DFT results

According to B2GP-PLYP-D3(BJ)//ωB97X-D3(BJ), the dissociation of gaseous GeH2(CF3) into GeH2 and CF3 (remark: not checked against measurements) has a bond cleavage energy at 0 K of 2.08 eV.

According to ωB97M-V//ωB97X-D3(BJ), gaseous Rh(iPr-amd)(CO)2 (name: dicarbonyl(N,N'-diisopropylacetamidinato)rhodium) has a change in cation energy upon geometry optimization from the neutral structure of -0.32 eV.

According to r2SCAN+rVV10, the reaction O-H* + Ru(dmbd)(CO)3 → O-Ru(CO)3(dmbd·H)* (Ru(dmbd)(CO)3 = tricarbonyl(2,3-dimethylbutadiene)ruthenium) at a full inhibitor layer of bis(dimethylamino)dimethylsilane (bound by SiMe2(NMe2)2 + H* → SiC4H12N* + C2H7N; 0.7 per nm²) on SiOCH model surface of methylated a-SiO2 (2.8 Si-CH3/nm², 1.4 OH/nm²) (simulation cell cross-section 1.45 nm²) (remark: not checked against measurements; one patch of a glass that a learned potential made; the slab may have a lower form) has an ETS − E(separated reactants) of 2.61 eV, an Ea from the adsorbed state of 3.22 eV, a transition-state destabilization by the inhibitor (positive if raised), inhibited minus uninhibited surface at their respective best sites of 2.08 eV and a ΔE_rxn (separated reactants → adsorbed products) of 1.87 eV.

According to PBEsol ΔSCF on r2SCAN+rVV10 geometries, a B atom (bonded to 3 Cl, and to Al of the surface) of intact adsorbed BCl3 on bare Al(111) (coverage 0.91 per nm²) (remark: not checked against measurements) has a B 1s BE shift from B with 3 bonded Cl neighbors in BCl3 vapor (WF of the adsorbate-free surface added) of -4.53 eV.

At the HSE06 level, vacancy-assisted diffusion of substitutional aluminum on boron sites in BN (F-43m, cubic) (path: the lowest for long-range travel, charge -3) (remark: a rival form or path lies close; not checked against measurements) shows a pressure derivative of the migration barrier, dE_m/dP of 0.2 Å³, a rate of change of the diffusion barrier with equibiaxial tensile strain in the (001) plane, lowest value over orientations of -117 meV/%, a strain derivative of the migration barrier for biaxial strain in the (001) plane (tensile positive), maximum over orientations of 188 meV/%, a lowest (signed) strain coefficient of the migration energy among orientations, under uniaxial tension along [110] of -86 meV/% and a (∂Em/∂ε)_max over orientations, uniaxial stress along [110], tension positive of 108 meV/%.

According to r²SCAN, an In atom (bonded to 6 O at 2.11 to 2.34 Å) in underdense amorphous InGaZnO4 of density 5.53 g/cm³ (pristine structure from quench run 5) (remark: such values missed their lab check, which had only other elements; a learned potential made the glass) has an indium-115 quadrupolar coupling C_Q of 175 MHz and a η (EFG) of 0.87.

According to HSE06 on r2SCAN geometries, a Ga atom (bonded to 4 O; 2.68 Å from the defect) at interstitial H (charge -1; as a hydroxyl; nearest metals Zn at 2.4 Å, Zn at 2.5 Å, Zn at 2.5 Å, Ga at 2.7 Å and In at 2.8 Å) in amorphous In-Ga-Zn oxide (In:Ga:Zn = 5:1:6) (remark: such values missed their lab check; a learned potential made the glass; it may ionize in a larger cell; metals trap two of the electrons, and in HSE06 such forms are almost never as stable as charge +1; includes a lasting rearrangement of the glass) has a ⁷¹Ga quadrupolar coupling constant C_Q of 19.5 MHz.

According to HSE06 on r2SCAN geometries, an O atom (bonded to 1 Ga and 3 Zn; 3.02 Å from the defect) at an O vacancy (charge +2; the missing O was bonded to 1 In, 1 Ga and 1 Zn; nearest metals Ga at 1.9 Å, In at 2.1 Å, Zn at 2.3 Å, Zn at 3.2 Å and Zn at 3.3 Å) in amorphous In-Ga-Zn-O (In:Ga:Zn = 1:1:4) (remark: such values missed their lab check; a learned potential made the glass; includes a lasting rearrangement of the glass) has a NQCC C_Q for ¹⁷O of 2.18 MHz.

At the r2SCAN+rVV10//rev-vdW-DF2 level, the reaction MoH2Cp2* → MoH2(Cp)* + (Cp)* on Si-terminated tetragonal MoSi2(112) (remark: the same calculation in rev-vdW-DF2 missed its lab check; DFT didn't follow the whole path) shows a forward barrier Ea,fwd, referenced to the adsorbed reactant of 1.26 eV and an apparent activation energy relative to the gas-phase reactant of -0.20 eV.

According to LDA on r2SCAN+rVV10 geometries, a free-standing α-Al2O3(0001) slab (corundum, R-3c) with 8 cation layers (indexed with a = 4.8 Å, b = 4.8 Å, c = 13.0 Å, coverage of 1 H2O per 20 Å² on each surface) (remark: not checked against measurements) has an E_rel (refs. bulk R-3c α phase and free H2O, 0 K) of 86.2 meV per cation.

At the r2SCAN with HSE06 band edges level, a selenium atom occupying a germanium lattice site in GeSi3 (P-4m2, tetragonal) (ordered alloy, under the most favorable growth conditions for the defect, Δμ_Se = -0.77 eV and Δμ_Ge = 0 eV relative to the elemental phases) (remark: not checked against measurements) shows a formation energy (charge +2, Fermi level at VBM) of 1.20 eV, a formation energy (charge +1, Fermi level at VBM) of 1.55 eV, a formation energy (charge 0, Fermi level at VBM) of 2.39 eV and a formation energy (EF = Eg/2) of 2.02 eV.

At the a collision-limit estimate on ωB97M-V//PBE0-D3(BJ) level, the gas-phase reaction InH3(AsH3) → InH3 + AsH3 (remark: not checked against measurements; at the collision or kT/h limit) shows a log10 of an upper bound on the high-pressure rate constant in s⁻¹ at 400 °C of 13.1.

According to r2SCAN+rVV10, MeOH adsorbed on Ge(100)-(2×1), with one H on each dimer atom (intact molecule, surface coverage 0.78 nm^-2) (remark: not checked against measurements) has a binding energy to the surface (negative if bound) of -0.31 eV.

At the LAK on r2SCAN geometries level, an O atom (bonded to 2 In and 1 Zn; 3.52 Å from the defect) at an O vacancy holding one H (charge -1; as H on metal; the missing O was bonded to 2 In and 1 Zn; nearest metals Ga at 1.1 Å, Zn at 1.8 Å, Zn at 2.0 Å, In at 3.3 Å and Zn at 3.4 Å) in amorphous In-Ga-Zn oxide (In:Ga:Zn = 3:1:1) (remark: such values missed their lab check; a learned potential made the glass; it may ionize in a larger cell; metals trap two of the electrons, and in HSE06 such forms are almost never as stable as charge +1) shows a NQCC C_Q for ¹⁷O of 4.08 MHz.

According to r2SCAN+rVV10 on rescaled PBEsol geometries, the (433) surface of Mo (Im-3m) (unreconstructed, vicinal to (211)) (remark: not checked against measurements) has an E_surf of 3.60 J/m². Experimentally, Mo (Im-3m) has a mean surface energy of 1.96 J/m² (solid at melting point).

According to scalar-relativistic r2SCAN, the isolated neutral Tc–La diatomic system (pair energy minus the sum of the isolated-atom energies, lowest state found) (remark: not checked against measurements) has a pair interaction energy at an interatomic distance of 0.35 Å of 8977.2 eV, a pair interaction energy at an interatomic distance of 0.4 Å of 6192.7 eV, a pair interaction energy at an interatomic distance of 0.45 Å of 4459.5 eV, a pair interaction energy at an interatomic distance of 0.5 Å of 3295.1 eV, a pair interaction energy at an interatomic distance of 0.6 Å of 1858.1 eV and a pair interaction energy at an interatomic distance of 0.7 Å of 1068.4 eV.

At the HSE06 (relaxed in HSE06) level, a single F-for-O substitution in an amorphous oxide with cation composition In:Ga:Zn = 5:1:3 (site average) (remark: a learned potential made the glass; not checked against measurements; some sites trap no further electrons; some of its traps are shallow in r2SCAN, and may ionise in a larger cell) shows a (+/-) level's depth below the conduction band minimum of -0.95 eV.

At the r2SCAN+rVV10//rev-vdW-DF2 level, a (10-10)-oriented Si2V surface (P6_222, hexagonal) (outer planes as cut: Si2/V/Si2/Si at depths of 0.0/0.6/1.3/1.9 Å) (remark: not checked against measurements) shows a work function Φ of 4.84 eV. In experiments on Si2V (P6422), the work function is 4.63 eV (photoemission in ultrahigh vacuum).

According to r2SCAN+rVV10, antipolar orthorhombic (Pbca) HfO2 with Gd on 12.5% of the cation sites and Nb on 12.5% of the cation sites (stress-free, one quasi-random Hf24Gd4Nb4O64 cell) (remark: not checked against measurements; 4f levels left out) has a calculated bandgap (counting any defect levels) of 3.27 eV.

At the r2SCAN+rVV10 level, a Pca2_1 ZrO2 (011) slab in vacuum (8 cation layers) (polar axis ∥ c, biaxial strain ε = -3%, uncapped, P+ and P− faces as in the as-cut film) (remark: not checked against measurements; the film left that phase as it relaxed, and what it became depends on the search) shows a mean bond distance from O to its 3 nearest-neighbor cations at the surface the polarization points away from of 2.13 angstrom and a mean QTAIM charge of O coordinated by 3 cations at the negative-polarization surface of -1.31 e.

According to r²SCAN, a Ga atom (bonded to 4 O; 3.47 Å from the defect) at an O vacancy holding one H (charge +1; as H on metal; the missing O was bonded to 3 Ga; nearest metals Ga at 1.8 Å, Ga at 1.8 Å, Ga at 2.2 Å, Ga at 3.5 Å and Ga at 3.9 Å) in amorphous InGaO_x (In/Ga = 1/5) (remark: such values missed their lab check; a learned potential made the glass; the sign means little, as η is near 1) has a ⁷¹Ga quadrupolar coupling constant C_Q of 18.9 MHz and a η (EFG) of 0.98.

According to r2SCAN-D4//ωB97X-D3(BJ), the gas-phase dissociation V(NMe2)3 → V(NMe2)2 + NMe2 (remark: not checked against measurements) has a bond cleavage energy at 0 K of 3.02 eV.

At the RPBE on rescaled r2SCAN geometries level, a free-standing [100] nanowire (d = 0.95 nm) of AlRh (Pm-3m, cubic) (16 atoms per unit cell, composition Al8Rh8) (remark: this method missed its lab check on elements' work functions) shows a workfunction ϕ of 4.23 eV.

At the r2SCAN+rVV10 level, the reaction AsH3(g) + CH3* → AsH2* + CH4(g) (exchange with a surface group; the molecule's H atom bonds to the surface group's C atom, and the rest of the molecule stays on the surface) at a surface Ga atom on otherwise clean GaAs(001)-c(4×4)α (a neighbouring As bears H, the dimer is the middle one of its block, 1.28 nm² cell) shows a change in activation energy on including ZPE, with the adsorbed state as the initial state of -0.07 eV, a zero-point energy correction to the transition-state energy relative to the separated reactants of -0.02 eV, a zero-point energy correction to the adsorption energy before reaction of 0.05 eV and a ZPE(separated products) − ZPE(separated reactants) of 0.06 eV.